FeNb2O6 (space group C2/m, No. 12), (010) facet, film thickness 7.5 Å / PBEsol / largest spin moment on one atom: 3.443 μB
Pt3Ni7 (space group C2/m, No. 12) / r2SCAN / shortest distance between two atoms: 2.520 Å
TaPd3 (space group Pmmn), (100) surface, 4.5 Å film / r²SCAN+SOC / density of states within about 0.2 eV of the Fermi level: 0.699 states/eV per atom
ScHfGe4 (space group Amm2), (010) surface, 3.8 Å film / r²SCAN+SOC / density of states within about 0.2 eV of the Fermi level: 0.347 states/eV per atom
K2PtSb2 (space group Cmcm, No. 63) / SCAN+rVV10 (remark: doubtful) / hole mass (harmonic mean over directions): 1.623 m_e
Tl3InTe2 (space group Cm) / r2SCAN / calculated band gap: 0.00 eV
In6P2As3Sb (space group P2/m, No. 10), (110) facet, film thickness 3.4 Å / HSE06 / calculated smallest direct gap: 0.491 eV
LaIrGe (space group P213, No. 198), (001) facet, film thickness 6.5 Å / HSE06 (remark: doubtful: it includes the strain energy of another functional's geometry) / surface energy: 1.34 J/m2
TlBiSSe (space group R3m), Pb substituting for Tl, 1 in 7 / r2SCAN / lattice constant a: 4.204 Å / lattice constant c: 22.47 Å / mean distance from the doped site to its 6 nearest neighbours: 3.116 Å / change in volume per atom: -0.207 %
Ba2Cu3AgO4 (space group C2/m) / MS2 (remark: doubtful: it includes the strain energy of another functional's geometry) / energy of formation: -1.36 eV/atom
NbS (space group P3m1, No. 156), Ag_Nb, 1 out of 18 / HSEsol / density of states within about 0.4 eV of the Fermi level: 0.439 states/eV per atom
YAuBi2 (space group C2/m, No. 12), Pt_Au, 1 out of 8 / PBEsol / density of states within about 0.4 eV of the Fermi level: 0.463 states/eV per atom
Li2MnTeO6 (space group R3, No. 146), Nb_Te, 1 out of 4 / PBEsol / net spin moment of the cell: 11 μB / largest spin moment on one atom: 2.425 μB
Nb2Mn3Pt (space group R-3m), neutral Mn-on-Pt antisite, 24-atom cell / HSE06 / density of states within about 0.4 eV of the Fermi level: 0.591 states/eV per atom / spin polarisation near the Fermi level: 6.00 % / largest spin moment on one atom: 3.439 μB
tsumgallite (HGaO2) / r²SCAN+D3(BJ) (remark: doubtful: it includes the strain energy of another functional's geometry) / energy of formation: -1.76 eV/atom; vs experiment: formation enthalpy = -705.1 kJ/mol (powder, from solubility measurements and heat-capacity entropy)
LaYAsSb (space group R3m, No. 160), (11-20) facet, film thickness 6.5 Å / HSE06 / ionization energy: 3.77 eV
CsAuS (space group Cmcm, No. 63), As_S, 1 out of 8 / r2SCAN / net spin moment of the cell: 1 μB / largest spin moment on one atom: 0.347 μB
Ag2SiAs2 (space group I-42d, No. 122) / r2SCAN / hole mass (harmonic mean over directions): 0.099 m_e
CdSiP2 chalcopyrite, Se_Cd, 1 out of 10 / PBEsol / calculated widest gap near the Fermi level: 1.172 eV / calculated gap between filled and empty levels: 1.172 eV; vs experiment: undoped CdSiP2 (I-42d): band gap = 2.2 eV
ScGe2 (space group Fddd, No. 70) / r²SCAN+SOC / density of states within about 0.4 eV of the Fermi level: 0.397 states/eV per atom
HfZrCu3 (space group Cmcm, No. 63), (001) facet, film thickness 8.4 Å / vdW-DF3-opt2 / density of states within about 0.2 eV of the Fermi level: 0.929 states/eV per atom
Y8CN3 (space group R-3m), neutral Y interstitial, 48-atom cell / MS2 / density of states within about 0.4 eV of the Fermi level: 0.612 states/eV per atom
KMnO4, (001)-oriented slab, thickness: approx. 11 Å / HSE06 / calculated band gap: 3.23 eV
ordered AlP0.5As0.5 (space group Pmn21, No. 31), (100) facet, film thickness 3.9 Å / r2SCAN / ionization energy: 6.06 eV
Mg8Rh3Au (space group C2/m) / PET-MAD-S 1.6 (machine-learned potential) / volume: 17.1 Å³/atom
ZrTi2MoGe2 (space group P4mm, No. 99) / PET-MAD-S 1.6 (machine-learned potential) / shear modulus (Hill average): 55.55 GPa / Young's modulus (Hill average): 146.8 GPa / elastic constant C11: 173.8 GPa / elastic constant C12: 134.9 GPa / elastic constant C13: 90.16 GPa / elastic constant C33: 261.3 GPa
Ga6P5As (space group C2, No. 5) / GFN1-xTB (tight binding) / volume: 22.7 Å³/atom
W4Ru3Ni (space group Fmmm, No. 69) / PBEsol / calculated band gap: 0.00 eV
KTlCu2Cl4 (space group I222), (010) surface, 18.4 Å film / r2SCAN / electron affinity: 3.07 eV
FeIr3Zn2 (space group Cmmm) / PBEsol / density of states within about 0.4 eV of the Fermi level: 0.647 states/eV per atom / spin polarisation near the Fermi level: 27.03 % / shear modulus (Hill average): 95.80 GPa / Young's modulus (Hill average): 254.6 GPa / largest spin moment on one atom: 2.999 μB / Poisson's ratio (Hill average): 0.329
ScSe2, neutral Se vacancy (3-fold site) in a sheet, 36-atom cell / HSE06 / ionization energy: 6.45 eV
BaCuSb (space group P63/mmc, No. 194), (11-20) facet, film thickness 4.5 Å / r2SCAN / calculated band gap: 1.06 eV